We ran r²SCAN on rhombohedral CdHgSe₂ (#160) and found that its Hill shear modulus is 14.21 GPa, its Hill-averaged Young's modulus is 38.99 GPa, its total energy with respect to the Pmn21 structure is -1.13 meV per atom, its Hill-averaged Poisson ratio is 0.372, its longitudinal sound velocity vl (polycrystalline) is 3.233 km/s and its speed of sound (shear waves, polycrystal) is 1.460 km/s.
When monoclinic PdPt₃Ge₂Si₂ (#6) is calculated with MACE-MPA-0 (machine-learned potential), the Hill shear modulus is 51.91 GPa, the Hill-averaged Young's modulus is 140.0 GPa, the Hill-averaged Poisson ratio is 0.348, the longitudinal sound velocity vl (polycrystalline) is 4.373 km/s, the speed of sound (shear waves, polycrystal) is 2.109 km/s and the θD^el is 280.8 K.
We ran PET-OMat-S (machine-learned potential) on trigonal Cd₅MgS₂Se₄ (#156) and found that its Hill shear modulus is 16.01 GPa, its Hill-averaged Young's modulus is 43.12 GPa, its C11 is 68.93 GPa, its C12 is 38.61 GPa, its C13 is 32.44 GPa and its C33 is 77.45 GPa.
When tetragonal NaMnAs (#129) is calculated with GGA-PBEsol, the Hill shear modulus is 28.98 GPa, the Hill-averaged Young's modulus is 70.55 GPa, the maximum site-projected spin moment is 3.321 Bohr magnetons, the Hill-averaged Poisson ratio is 0.217 and the longitudinal sound velocity vl (polycrystalline) is 4.245 km/s. Experimentally, it has an ordered moment of 4.01 μB (powder, for Mn, 14 K, neutron diffraction).
We ran MACE-MPA-0 (machine-learned potential) on monoclinic Zr₆HfGeO₁₆ (#5) and found that its Hill shear modulus is 36.95 GPa, its Hill-averaged Young's modulus is 103.6 GPa, its Hill-averaged Poisson ratio is 0.402, its longitudinal sound velocity vl (polycrystalline) is 5.979 km/s, its speed of sound (shear waves, polycrystal) is 2.423 km/s and its θD^el is 360.9 K.
When rhombohedral YInB₂N₄ (#160) is calculated with PET-OMAD-S+D3(BJ) (machine-learned potential), the Hill shear modulus is 57.88 GPa, the Hill-averaged Young's modulus is 142.8 GPa, the C11 is 311.9 GPa, the C12 is 80.68 GPa, the C13 is 21.79 GPa and the C33 is 90.79 GPa.
When monoclinic Al₂PAs (#8) is calculated with PET-OMat-S (machine-learned potential), the Hill shear modulus is 42.78 GPa, the Hill-averaged Young's modulus is 107.6 GPa, the Hill-averaged Poisson ratio is 0.258, the Vickers hardness predicted by an empirical model is 6.460 GPa, the longitudinal sound velocity vl (polycrystalline) is 6.613 km/s and the speed of sound (shear waves, polycrystal) is 3.779 km/s.
We ran MACE-MPA-0 (machine-learned potential) on tetragonal MnFeCo₆ (#123) and found that its Hill shear modulus is 63.82 GPa, its Hill-averaged Young's modulus is 166.9 GPa, its C11 is 183.6 GPa, its C12 is 124.2 GPa, its C13 is 127.1 GPa and its C33 is 174.1 GPa.